We ran optB88-vdW on aluminum at the tin position (Al_Sn) in IrSn2 in #225 (1 out of 16) (remark: doubtful: it includes the strain energy of another functional's geometry) and found that its substitution energy E_sub is -0.76 eV.

We ran LDA on Al7BN8 in #156 (remark: doubtful: it includes the strain energy of another functional's geometry) and found that its energy of mixing ΔE_mix (reference states: AlN and BN, both in space group P63mc) is 107.1 meV per atom.

We ran PBEsol on a (001)-oriented rocksalt PbS surface (d_slab = 11.7 Å) and found that its electron affinity χ is 3.31 eV. Measurements on PbS (Fm-3m) find an electron affinity of 4.6 eV (300 K).

We ran rev-vdW-DF2 on a (010)-oriented IrNiGeSi surface in #26 (d_slab = 5.9 Å) (remark: doubtful: it includes the strain energy of another functional's geometry) and found that its specific surface energy is 2.71 J/m2.

When CdI2-type HfS2 is calculated with PBE+D3(BJ), the atomic volume is 21.5 Å³ per atom.

We ran PBEsol on a neutral yttrium vacancy (V_Y) in YRu3B2 in #191 (36-atom host supercell) and found that its near-Fermi-level density of states (DOS, window half-width ≈ 0.4 eV) is 0.763 states/eV per atom.

We ran PBEsol on a (010)-oriented TaNb2C3 surface in #71 (d_slab = 6.7 Å) and found that its theoretical bandgap is 0.00 eV.

We ran PBE on Se substituting for S (site 1 of 4) in ZnS in R3m (1 in 16) and found that its lattice parameter along the a axis is 3.861 Å, its c lattice constant is 37.91 Å, its ⟨dNN⟩ (dopant site, 4-fold coordination) is 2.445 Å and its per-atom volume change ΔV/V0 is 1.096 %.

When LiSiTaO5 in #15 is calculated with SevenNet-l3i5 (machine-learned potential), the atomic volume is 12.4 Å³ per atom. Measurements on LiSiTaO5 (P21/c) find a volume of 11.91 Å³/atom (diffraction).

We ran MACE-MPA-0+D3(BJ) (machine-learned potential) on MoSeTe in #160 and found that its bulk elastic modulus is 53 GPa.

We ran r2SCAN+rVV10 on a (100)-oriented film of W2Ga5 (thickness ~14 Å, Si replacing the outermost Ga atoms) and found that its work function is 4.68 eV.

When a neutral H interstitial in InGaAl2O6 in Cm (30-atom cell, from the pure elements) is calculated with PBE+D3(BJ) (remark: doubtful: it includes the strain energy of another functional's geometry), the defect formation energy is 1.24 eV.

We ran PBEsol on Ta2NbTe6 in #12 and found that its near-Fermi-level density of states (DOS, window half-width ≈ 0.2 eV) is 0.394 states/eV per atom.

We ran PET-OMAD-S+D3(BJ) (machine-learned potential) on Sb2Te3 in Pnma and found that its minimum optical phonon frequency ω_min at the Γ point (imaginary modes negative) is 24.45 cm^-1.

We ran r2SCAN on phosphorus at the selenium position (P_Se) (next to 1 Mo and 2 W) in a sheet of WMoS2Se2 (1 out of 12) and found that its lattice parameter along the a axis is 3.251 Å, its b-axis lattice constant is 5.631 Å, its thickness between the outermost atoms is 3.280 Å, its ⟨dNN⟩ (dopant site, 3-fold coordination) is 2.430 Å and its relative variation of the area per atom is 0.105 %.

We ran PBEsol on B20 NiSi in P213 and found that its lattice parameter along the a axis is 4.469 Å, its theoretical density is 6.459 g/cm3, its average nearest-neighbor distance is 2.342 Å and its minimum distance between any two atoms is 2.342 Å. Experiment gives NiSi (B31 (MnP type), Pnma) a density of 5.86 g/cm³.

When a (001)-oriented beta-FeP4 surface (d_slab = 13.7 Å) is calculated with LDA (remark: doubtful), the work function is 5.44 eV.

We ran PET-OMAD-S (machine-learned potential) on TiZnRh2 in #123 (remark: doubtful: the cell and its end members may not have kept one structure) and found that its energy of mixing ΔE_mix (reference states: TiRh3 and TiZn3, both in space group Pm-3m) is -217.4 meV per atom.

We ran SevenNet-l3i5+D3(BJ) (machine-learned potential) on a (010)-oriented HfZrO4 surface in #7 (d_slab = 5.0 Å) and found that its specific surface energy is 1.85 J/m2.

When neutral carbon in an interstitial position (C_i) in NbMoRu6 in #123 (referenced to the elemental phases, 32 atoms per supercell, biaxial ε∥ = +2% in (001)) is calculated with LDA (remark: doubtful: it includes the strain energy of another functional's geometry), the defect formation energy is -1.54 eV.

We ran r2SCAN on SnHfSi2O8 in #44 (remark: doubtful: the cell and its end members may not have kept one structure) and found that its energy of mixing ΔE_mix (reference states: SnSi3O8 and SnHf3O8, both in space group Immm) is 73.83 meV per atom.

We ran PET-MAD-S 1.6 (machine-learned potential) on a (111)-oriented Mg3P2 surface in #224 (d_slab = 7.0 Å) and found that its specific surface energy is 0.52 J/m2.

We ran r2SCAN on a (11-20)-oriented MgMnMo2N4 surface in #164 (d_slab = 5.7 Å) and found that its near-Fermi-level density of states (DOS, window half-width ≈ 0.2 eV) is 0.389 states/eV per atom, its spin polarization P close to the Fermi level is -30.85 % and its maximum local spin moment is 3.031 μB.

We ran HSE06 on a (110)-oriented anatase TiO2 surface (d_slab = 6.7 Å) and found that its theoretical bandgap is 3.67 eV. When bulk TiO2 (anatase, I41/amd) is measured, the band gap is 3.2 eV.